Computed values

Within optPBE-vdW, ZnO2 (Pa-3) is found to have an E_form of -0.95 eV/atom. As measured, it has a formation enthalpy of -300 kJ/mol, or -1.04 eV/atom.

CuAu-ordered CuInS2 (P-4m2) was studied in r²SCAN, where its E_form equals -0.66 eV/atom. In experiments on CuInS2 (I-42d), the formation enthalpy is -221.7 kJ/mol.